hybrid DFT (HSE06) gives ordered W0.5Mo0.5S2 (P-6m2) ((0001) biaxial strain, ε∥ = +2%, ε⊥ = 0) a computed energy gap of 1.12 eV. In the lab, unstrained W0.5Mo0.5S2 (alloy, P63/mmc) shows a band gap of 1.4 eV (photoluminescence at ambient conditions). rev-vdW-DF2 predicts that PtP2SnSe6 (C2) (+1% uniaxial strain along [001], other dimensions held) has a direction-averaged hole mass mh (harmonic mean) of 2.149 m_e, a strain-induced change in total energy of 0.183 meV atom⁻¹ and a longitudinal stress in uniaxial tension (+) or compression (−) of 0.276 GPa. DFT (PBEsol) predicts that Ca4AlGa3Si4H4 (P3m1) has a ρ_calc of 3.216 g/cc, an average nearest-neighbour interatomic distance of 2.070 Å, a unit cell dimension a of 8.145 Å, a c-axis lattice parameter of 4.609 Å and an average of the 3 shortest interatomic distances from the Ca site of 2.370 Å. DFT (PBE) gives Mg2ScNbO6 (Pmm2) an electron band mass of 0.49 m_e.